Q: What does DFT (r2SCAN) give for CaCo₃B₂ (space group P6/mmm)?
A: The volume is 11 Å³ per atom.

Task: estimate the DFT (r2SCAN) result for CsKSrBr₄ (space group Imma).
Answer: volume 46 Å³ per atom

Task: estimate the DFT-PBE result for potassium hexafluoroosmate(V) (space group R3̄).
Answer: volume 17 Å³ per atom
As measured, KOsF6 (R-3) has a volume of 15.14 Å³/atom (diffraction).

Task: estimate the DFT (r2SCAN) result for LaFe₃N₄ (space group I4̄2m).
Answer: volume 12 Å³ per atom

Q: What does DFT-PBE give for Li₉Si₂B₂ (space group P3̄m1)?
A: The volume is 13 Å³ per atom.

Task: estimate the r2SCANh result for SrZn₂N₂ (space group I4₁/amd).
Answer: volume 16 Å³ per atom

Task: estimate the DFT (r2SCAN) result for Th₄Ni₄Si₇ (space group Cmcm).
Answer: volume 18 Å³ per atom

Q: What does DFT (r2SCAN) give for Li4MgP2 (space group R-3m)?
A: The volume is 15 Å³ per atom.

Task: estimate the DFT (r2SCAN) result for KNaCaPb (space group F4̄3m).
Answer: volume 32 Å³ per atom

Task: estimate the r2SCAN+rVV10 result for CsMn₂PO (space group I4mm).
Answer: volume 20 Å³ per atom

Task: estimate the DFT (r2SCAN) result for KAuP (space group P6₃/mmc).
Answer: volume 25 Å³ per atom

Q: What does DFT (r2SCAN) give for KHg₂ (space group I4₁/amd)?
A: The volume is 34 Å³ per atom.
As measured, KHg2 (Imma) has a volume of 30.55 Å³/atom (diffraction).